Computed values

CoPt in R3m
functional: r²SCAN
density of states within about 0.4 eV of the Fermi level: 0.954 states/eV per atom
spin polarisation near the Fermi level: -52.47 %
largest spin moment on one atom: 2.093 μB
observed: CoPt (P4/mmm): ordered moment = 1.7 μB (powder, for Co, neutron diffraction)

monoclinic Au₂Ag₇Ga₂ in C2/m, no. 12
functional: r²SCAN
density of states within about 0.4 eV of the Fermi level: 0.254 states/eV per atom

monoclinic HfNbSeTe₃ in Pm, no. 6, neutral Nb-on-Te antisite (site 2 of 3), periodic cell with 24 atoms
functional: TASK
density of states within about 0.4 eV of the Fermi level: 0.370 states/eV per atom

Ca4RhAg3 in R-3m, Fe substituting for Rh, 1 in 4
functional: GGA-PBEsol
density of states within about 0.4 eV of the Fermi level: 0.641 states/eV per atom
spin polarisation near the Fermi level: -17.96 %
largest spin moment on one atom: 2.715 μB

HfTaNb4N6 in P-6m2
functional: rMS-RPBEl
density of states within about 0.4 eV of the Fermi level: 0.235 states/eV per atom

triclinic Pd₁₃Ni₂ in P-1, no. 2, neutral Pd-on-Ni antisite, periodic cell with 30 atoms
functional: GGA-PBEsol
density of states within about 0.4 eV of the Fermi level: 1.598 states/eV per atom
spin polarisation near the Fermi level: -24.06 %
net spin moment of the cell: 10.12 μB
largest spin moment on one atom: 0.971 μB

trigonal SnTe₂ (tin ditelluride) in P-3m1, no. 164
functional: rVV10
remark: doubtful
density of states within about 0.4 eV of the Fermi level: 0.636 states/eV per atom

tetragonal LaIrSiP in P4/nmm, no. 129, neutral Si-on-Ir antisite, periodic cell with 32 atoms
functional: HSE
density of states within about 0.4 eV of the Fermi level: 0.269 states/eV per atom

tetragonal MnFe₅PdNi₃ in P4mm, no. 99
functional: HSE
density of states within about 0.4 eV of the Fermi level: 0.379 states/eV per atom
spin polarisation near the Fermi level: -41.71 %
largest spin moment on one atom: 3.920 μB

tetragonal Ti₂MoCu in P4/mmm, no. 123, Ti-site Mn, 1 out of 16
functional: r²SCAN
density of states within about 0.4 eV of the Fermi level: 0.922 states/eV per atom
spin polarisation near the Fermi level: 0.40 %
net spin moment of the cell: 3.032 μB
largest spin moment on one atom: 3.591 μB

orthorhombic Ba₂Pt₃ZnSi₄ in C222, no. 21
functional: r²SCAN
density of states within about 0.4 eV of the Fermi level: 0.445 states/eV per atom

trigonal Sc₂C (discandium carbide) in P-3m1, no. 164, Sc-site Li, 1 out of 18
functional: r²SCAN
density of states within about 0.4 eV of the Fermi level: 0.650 states/eV per atom

hexagonal LaYPd₄Al₂ in P-6m2, no. 187
functional: r²SCAN
density of states within about 0.4 eV of the Fermi level: 0.524 states/eV per atom

orthorhombic MgRuSi₄ in Fmmm, no. 69, neutral vacancy on the Mg sublattice, periodic cell with 24 atoms
functional: DFT-LDA
density of states within about 0.4 eV of the Fermi level: 0.236 states/eV per atom

NbW3S6Se2 in Imm2
functional: GFN1-xTB (tight binding)
density of states within about 0.4 eV of the Fermi level: 0.435 states/eV per atom

hexagonal Mg₃Pt₂Sn₂ in P6₃/mmc, no. 194
functional: GGA-PBEsol
density of states within about 0.4 eV of the Fermi level: 0.314 states/eV per atom

cubic perovskite BaNbO3 in Pm-3m, Cd substituting for Nb, 1 in 8
functional: rMS-RPBEl
density of states within about 0.4 eV of the Fermi level: 0.250 states/eV per atom

Ti4InBiN2 in P-6m2, B substituting for N, 1 in 8
functional: r²SCAN+rVV10
density of states within about 0.4 eV of the Fermi level: 0.608 states/eV per atom

monoclinic ZrTi₄Ir in C2/m, no. 12, Ti-site Mo (13-fold site), 1 out of 24
functional: GGA-PBEsol
density of states within about 0.4 eV of the Fermi level: 1.177 states/eV per atom

monoclinic SrRuCuO₅ in C2/c, no. 15
functional: GGA-PBEsol
density of states within about 0.4 eV of the Fermi level: 0.657 states/eV per atom

rhombohedral MgIrZn₂O₆ in R3, no. 146
functional: GGA-PBEsol
density of states within about 0.4 eV of the Fermi level: 0.538 states/eV per atom

tetragonal MgRuFeP₂ in I-4m2, no. 119, Ru-site Ni, 1 out of 5
functional: r²SCAN
density of states within about 0.4 eV of the Fermi level: 0.466 states/eV per atom

tetragonal CrPt₂Al in P4/mmm, no. 123, Al-site Ga, dopant: Ga, 12.5%
functional: r²SCAN-L
density of states within about 0.4 eV of the Fermi level: 0.527 states/eV per atom
spin polarisation near the Fermi level: 35.54 %
net spin moment of the cell: 29.77 μB
largest spin moment on one atom: 3.340 μB

InGa5N5As in Cm, neutral N vacancy (site 1 of 5), 36-atom cell
functional: DFT-LDA
density of states within about 0.4 eV of the Fermi level: 0.112 states/eV per atom

tetragonal Sr₂Pt₃AgAl₄ in P-4m2, no. 115, neutral vacancy on the Al sublattice (site 2 of 3), periodic cell with 30 atoms
functional: GGA-PBEsol
density of states within about 0.4 eV of the Fermi level: 0.521 states/eV per atom

Sr2Au7Zn in P-4m2, neutral Sr vacancy, 30-atom cell
functional: HSE
density of states within about 0.4 eV of the Fermi level: 0.313 states/eV per atom

Ta5W4Pd in P4/mmm
functional: r²SCAN+SOC
density of states within about 0.4 eV of the Fermi level: 0.722 states/eV per atom

Mg2Ta2Ir3 in R-3m, Ag substituting for Ir (11-fold site), 1 in 12
functional: r²SCAN
density of states within about 0.4 eV of the Fermi level: 0.360 states/eV per atom

Mg5RhCu4 in P4/mmm
functional: r²SCAN+rVV10
density of states within about 0.4 eV of the Fermi level: 0.292 states/eV per atom

Pt2PdCu3 in P4/mmm
functional: HSE
density of states within about 0.4 eV of the Fermi level: 0.468 states/eV per atom

hexagonal Zr₅Pb₃O in P6₃/mcm, no. 193
functional: r²SCAN
density of states within about 0.4 eV of the Fermi level: 0.520 states/eV per atom

orthorhombic TiSnS₂Se₂ in Imm2, no. 44
functional: GGA-PBEsol
density of states within about 0.4 eV of the Fermi level: 0.319 states/eV per atom